Crystal, Space group, Case, Functional, Remark, Result, measured
B2 TiCo, Pm-3m, -, PBE0, -, spin contribution to the Ti magnetic moment 0.51 μ_B; spin contribution to the Co magnetic moment 1.79 μ_B, -
NaAlGe, P4/nmm, -, PBEsol, -, cell length a 4.141 Å; lattice constant c 7.359 Å, "a = 4.163, c = 7.415 Å (anti-PbFCl type, tetragonal, XRD)"
Nd2Zr2O7, Fd-3m, -, rVV10, 4f levels left out, calculated energy band gap 3.43 eV, -
zinc-blende GaSb, -, structure relaxed with r2SCAN+D4, r2SCAN, "of the electrons alone, at long wavelengths", refractive index n 3.90; Δn 0.000, refractive index 3.92 (at the band-gap energy)
beta-Na2S2, P6_3/mmc, -, PBE, -, mean atomic volume 22.7 Å3/atom, Na2S2 (R-3m): volume 26.23 Å³/atom (diffraction)
SrIn2As2, P6_3/mmc, -, MS2, -, cell length a 4.242 Å; lattice constant c 18.117 Å, "a = 4.222, c = 18.11 Å (hexagonal EuIn2P2 type, single crystal, 200 K, single-crystal X-ray diffraction)"
B2 TlCl, -, -, HSE06+D3, D3 may have made this false, ΔE_f -1.09 eV per atom, formation enthalpy -204 kJ/mol (CsCl type)
GdFe3(BO3)4, R32, -, PBE+U, -, spin contribution to the Gd magnetic moment 6.83 μ_B; spin contribution to the Fe magnetic moment 3.95 μ_B, -
gamma TiAl, -, -, AM05, -, polycrystalline shear modulus G 72.7 GPa; isotropic modulus of elasticity E 182 GPa; polycrystalline Poisson's ratio ν 0.251; elastic stiffness constant C11 213 GPa; elastic stiffness constant C12 60.9 GPa; elastic stiffness constant C13 93.4 GPa, "TiAl (γ, P4/mmm): shear modulus 75.7 GPa (298 K), Young's modulus 175 GPa, Poisson's ratio 0.238"
scheelite-type SrMoO4, I41/a, -, HSE06, -, ε_s 9.6, "static permittivity 9.49 (ceramic, microwave frequency)"
rock-salt RbF, -, r²SCAN-relaxed geometry, "r2SCAN with independent particles and r2SCAN's gap, at 589 nm", -, refractive index n 1.47; Δn 0.000, refractive index 1.397 (at 589 nm)
BaMnO3, P63mc, -, PBE+U, -, high-frequency relative permittivity 5.06, -
orpiment (As2S3), P21/c, -, LAK, -, ΔE_f -0.19 eV per atom, "formation enthalpy -91.6 kJ/mol (orpiment, 298.15 K)"
β-BeI2, -, -, LDA, -, cell length a 11.795 Å; lattice constant c 21.130 Å, "a = 12.19, c = 21.325 Å (diffraction)"
FeAl2O4, Fd-3m, -, revTPSS, -, cell length a 8.163 Å, "a = 8.153 Å (spinel, X-ray diffraction)"
rock-salt KBr, Fm-3m, -, HSE06, -, Debye temperature θ_D 172 K, Debye temperature 177 K (rock salt)
Nowotny chimney-ladder Mn15Si26, -, -, r2SCAN+D3, -, ΔE_f -0.31 eV per atom, -
B1 CeS, -, -, revPBE+D3, -, ΔE_f -2.12 eV per atom, formation enthalpy -459.4 kJ/mol (298 K)
delafossite CuGaO2, R-3m, -, BEEF-vdW, -, calculated energy band gap 0.76 eV, "band gap 2.55 eV (powder, optical absorption)"
AgGaTe2, I-42d, -, RPBE, -, mean atomic volume 33.0 Å3/atom, volume 29.51 Å³/atom (diffraction)
Ba2InSbSe5, Cmc2_1, structure relaxed with r2SCAN+rVV10, HSE06 with spin-orbit coupling, -, calculated lowest direct bandgap 1.97 eV, -
fcc Au, -, -, HSEsol, -, bulk modulus 172 GPa, bulk modulus 171 GPa
KGaSnSe4, I222, -, r2SCAN+D4, -, ΔE_f -0.83 eV per atom, -
V5Ge3, I4/mcm, -, revPBE, -, cell length a 9.623 Å; lattice constant c 4.872 Å, "a = 9.55, c = 4.83 Å (W5Si3 type)"